Ba2CeMoS6 [P4/mmm] / PBE (remark: doubtful) / density of states within about 0.2 eV of the Fermi level: 0.399 states/eV per atom
NaCl-type tin selenide, +0.75% strain applied along the [001] axis / PBE (remark: doubtful: the gap is so narrow that the bands may be crossed or inverted) / computed smallest direct gap: 0.073 eV; vs measured: unstrained SnSe (orthorhombic layered, Pnma): smallest direct gap 1.06 eV (single crystal, 300 K, spectroscopic ellipsometry)
Fe3Co3Pd2Ni4 [Cm], +2.4% uniaxial strain along [100] / SevenNet-l3i5 (machine-learned potential) / energy relative to the unstrained cell: 3.910 meV/atom / uniaxial stress, positive in tension: 4.394 GPa
LiNbO3-type magnesium metasilicate / PBEsol / lattice constant a: 4.846 Å / lattice constant c: 12.42 Å / density: 3.960 g/cm³ / mean distance to the nearest neighbour: 1.811 Å; vs measured: MgSiO3 (enstatite, Pbca): density 3.209 g/cm³ (298 K, specific gravity)
1T-platinum ditelluride, under uniaxial strain of +3% in the [0001] direction, other dimensions fixed / rev-vdW-DF2 / density of states within about 0.2 eV of the Fermi level: 0.435 states/eV per atom / mean Fermi velocity: 5.375 10⁵ m/s / energy relative to the unstrained cell: 3.196 meV/atom / uniaxial stress, positive in tension: 1.322 GPa
Zr$_4$WSi$_5$ [R$\bar{3}$m] / PET-MAD-S 1.6 (machine-learned potential) / elastic constant C44: 100.0 GPa / Poisson's ratio (Hill average): 0.374 / longitudinal speed of sound in a polycrystal: 5.390 km/s / transverse speed of sound in a polycrystal: 2.418 km/s / elastic Debye temperature: 306.7 K
Mg2CdZn3O6 [P3m1], -1.2% biaxial strain in the (11-20) plane / PBEsol / volume: 10.0 Å³/atom
W$_5$MoN$_6$ [Imm2], +3% equibiaxial strain in (001) / PET-OMAD-S (machine-learned potential) / volume: 10.4 Å³/atom